Calculated properties

HSE06 with independent particles, at long wavelengths predicts that MgZn2Te3 [Cc] has a long-wave birefringence by independent particles on HSE06's bands of 0.006 and a long-wave refractive index by independent particles on HSE06's bands of 2.50.

HSE06 with independent particles, at long wavelengths predicts that NaZn2GaTe4 [I-42m] has a long-wave birefringence by independent particles on HSE06's bands of 0.002 and a long-wave refractive index by independent particles on HSE06's bands of 2.57.

HSE06 with independent particles, at long wavelengths predicts that tetragonal Cu2MgSiTe4 [I-42m] has a long-wave birefringence by independent particles on HSE06's bands of 0.105 and a long-wave refractive index by independent particles on HSE06's bands of 2.81.

HSE06 with independent particles, at long wavelengths predicts that trigonal Zr2SnO6 [P-31m] has a long-wave birefringence by independent particles on HSE06's bands of 0.128 and a long-wave refractive index by independent particles on HSE06's bands of 2.02.

As measured, Cu2ZnGeS4 (I-4) has a refractive index of 2.65 (at 886 nm, variable-angle spectroscopic ellipsometry). HSE06 with independent particles, at long wavelengths predicts that kesterite copper zinc germanium sulfide [I-4] has a long-wave birefringence by independent particles on HSE06's bands of 0.009 and a long-wave refractive index by independent particles on HSE06's bands of 2.54.

HSE06 with independent particles, at long wavelengths gives tetragonal RaMnPF [P4/nmm] a long-wave birefringence by independent particles on HSE06's bands of 0.225 and a long-wave refractive index by independent particles on HSE06's bands of 2.44.

HSE06 with independent particles, at long wavelengths predicts that SrMnBiF [P4/nmm] has a long-wave birefringence by independent particles on HSE06's bands of 0.232 and a long-wave refractive index by independent particles on HSE06's bands of 2.82.

HSE06 with independent particles, at long wavelengths predicts that Ag2CdSiO4 [I-4] has a long-wave birefringence by independent particles on HSE06's bands of 0.011 and a long-wave refractive index by independent particles on HSE06's bands of 1.95.